Computed values

Task: estimate the rVV10 result for C$_4$H$_9$NO$_2$Se [P-1, triclinic] (remark: doubtful: the cell isn't fully relaxed).
Answer: volume per atom 9.0 Å^3/atom

Task: estimate the PBEsol result for CsRbNiH$_4$ [I-4m2, tetragonal].
Answer: volume per atom 20.8 Å^3/atom

Q: What does r2SCAN+D3(BJ) give for HgInTeI [P3m1, trigonal]?
A: The volume per atom is 36.8 Å^3/atom.

Q: What does PET-OMat-S (machine-learned potential) give for ordered Mg$_{0.2}$Cd$_{0.4}$Hg$_{0.4}$Te [Cm, monoclinic]?
A: The volume per atom is 36.2 Å^3/atom.

Q: What does AM05 give for KHI$_2$ [R-3m, rhombohedral]?
A: The volume per atom is 47.9 Å^3/atom.

Task: estimate the r²SCAN result for Si3Mo2C2N3 [R3m] (at 16 GPa).
Answer: volume per atom 8.4 Å^3/atom

Q: What does r²SCAN give for Zr$_8$Cr [I4/mmm, tetragonal]?
A: The volume per atom is 21.8 Å^3/atom.

Q: What does r²SCAN give for K2TlPO4 [Imm2] (-1.5% biaxial strain in the (001) plane)?
A: The volume per atom is 16.8 Å^3/atom.

Q: What does r²SCAN give for CrFe5Pd [R3m] (remark: doubtful)?
A: The volume per atom is 12.7 Å^3/atom.

Task: estimate the PET-OMat-S (machine-learned potential) result for RhPt$_5$ [Cmmm, orthorhombic].
Answer: volume per atom 15.4 Å^3/atom

Q: What does rVV10 give for CH4 [I-43m] (at 0.5 GPa) (remark: doubtful: two programs disagree under rVV10)?
A: The volume per atom is 8.3 Å^3/atom.

Task: estimate the mBEEF result for IrAl$_8$ [I4/mmm, tetragonal] (under 10 GPa).
Answer: volume per atom 14.0 Å^3/atom

Task: estimate the SevenNet-0 (machine-learned potential) result for ZrNiZnSi$_2$ [I-4m2, tetragonal].
Answer: volume per atom 14.7 Å^3/atom

Q: What does PBEsol give for Mg4Ta2O9 [P321]?
A: The volume per atom is 11.2 Å^3/atom.
When Mg4Ta2O9 (P-3c1) is measured, the volume is 10.82 Å³/atom (diffraction).

Task: estimate the PBEsol result for copper cadmium tin selenide (Cu$_2$CdSnSe$_4$) [Aem2, orthorhombic].
Answer: volume per atom 24.2 Å^3/atom
In experiments on Cu2CdSnSe4 (I-42m), the volume is 24.26 Å³/atom (diffraction).

Q: What does mBEEF give for AgHg2GaTe4 [I-42m] (-1.5% biaxial strain in the (001) plane)?
A: The volume per atom is 32.2 Å^3/atom.